DFT results

Within HSEsol, CrMnTe2 (Pmma) (started as Pmma) is found to have a maximum local spin moment of 4.261 μB. HfAl2BaO6 (R32, #155) (4.5 GPa) was studied in PET-OMat-S+D3(BJ) (machine-learned potential), where its mean atomic volume equals 10.6 Å^3/atom. Experiment gives HfS1.2Se0.8 (alloy, CdI2-type layered hexagonal, P-3m1) a band gap of 1.66 eV (300 K, optical absorption). Hf5S6Se4 (P3m1, #156) was studied in HSE06@PBE, where its calculated band gap E_g equals 0.92 eV. Within PBE0@PBE, MgTaNbO6 (P-421m) (-2.4% biaxial strain in the (001) plane) is found to have a calculated direct gap E_g,dir of 5.280 eV. Within DFT-PBEsol, Al4Ni2Ru2Mo (P3m1, #156) (in the MoRu2Pt2Al4 lattice) is found to have a D(E) averaged from about 0.2 eV below to about 0.2 eV above E_F of 0.792 states/eV per atom. ReVMo2S8 (P-6m2, #187) was studied in PBE+D3(BJ), where its D(E) averaged from about 0.4 eV below to about 0.4 eV above E_F equals 0.360 states/eV per atom and its maximum local spin moment equals 0.569 μB. Within DFT-PBE, NiTe (P63/mmc, #194) is found to have a D(E) averaged from about 0.2 eV below to about 0.2 eV above E_F of 0.586 states/eV per atom. Within DFT-PBEsol, ZrCdO3 (R3c, #161) (remark: without LO-TO splitting) is found to have an ω_max(Γ) of 743 cm⁻¹. K2BrI (P4/mmm, #123) was studied in PET-MAD-S 1.6+D3(BJ) (machine-learned potential) (remark: without LO-TO splitting), where its ω_max(Γ) equals 146 cm⁻¹. Within DFT-PBE, Ge3Si3N8 (C2) (+1.2% biaxial strain in the (010) plane) is found to have a mean in-plane normal stress in the tension-positive convention of 3.755 GPa. Within DFT-PBEsol, CuPt-ordered In2AsSb (R3m) (-0.75% biaxial strain in the (10-10) plane) is found to have a strain perpendicular to the (10-10) plane of 0.615 %. Within DFT-PBEsol, Hg2SeTe (R3m, #160) ((10-10) in-plane biaxial strain of +1%) is found to have a total energy per atom referenced to zero strain of 1.128 meV per atom and a mean in-plane normal stress in the tension-positive convention of 0.582 GPa. As measured, MgCo6Ge6 (P6/mmm) has a = 5.071, c = 7.745 Å (diffraction). Within DFT-PBE, MgCo6Ge6 (P6/mmm) is found to have an a-axis lattice constant of 5.067 Å, a c-axis length of 7.714 Å, a crystal density of 7.879 g/cm³, a mean nearest-neighbor separation of 2.448 Å, a shortest bond length from Co to its first coordination sphere of 2.420 Å and a longest Co bond length in the first coordination shell of 2.622 Å. Within SCAN, TaK3O8 (I-42m, #121) ((001) in-plane biaxial strain of +1.6%) is found to have a conduction-band effective mass of 1.49 m0. Within DFT-PBE, KScSn2O6 (P4/mmm) is found to have a calculated direct gap E_g,dir of 1.937 eV. NaPS3 (C2/m, #12) was studied in DFT-PBE, where its average Na-site bond length (4 nearest neighbors) equals 2.909 Å. CoCu3 (Fm-3m, #225) was studied in DFT (r2SCAN) (remark: not the ground state), where its D(E) averaged from about 0.2 eV below to about 0.2 eV above E_F equals 0.436 states/eV per atom, its average Fermi velocity equals 7.586 10⁵ m/s, its electron spin polarization in an energy window around E_F equals -34.05 % and its maximum local spin moment equals 1.940 μB. Within DFT (LDA), GeSi2O6 (C222, #21) is found to have a calculated direct gap E_g,dir of 5.300 eV. Within MACE-MPA-0 (machine-learned potential), Pd3Co3Mo2 (Pmmm, #47) is found to have a Hill-averaged shear modulus G_H of 108.9 GPa and an aggregate Young's modulus Y (VRH) of 279.7 GPa. Within DFT-PBEsol, ZrCu (Pm-3m, #221) (remark: without LO-TO splitting) is found to have an ω_max(Γ) of 160 cm⁻¹. HfSrO3 (Imma, #74) ((001) in-plane biaxial strain of -1.5%) was studied in WC, where its mean atomic volume equals 13.2 Å^3/atom. Ge2BiSbTe5 (P1) (P1 order with 33% unlike pairs) was studied in PBEsol+SOC (remark: doubtful: it includes the strain energy of another functional's geometry), where its enthalpy of formation equals -0.08 eV atom⁻¹. MoNbS4 (P2/m, #10) was studied in WC, where its D(E) averaged from about 0.2 eV below to about 0.2 eV above E_F equals 0.508 states/eV per atom. Within MACE-MPA-0 (machine-learned potential), ZrBa2Te4 (I4/mmm, #139) is found to have an enthalpy of formation of -1.36 eV atom⁻¹.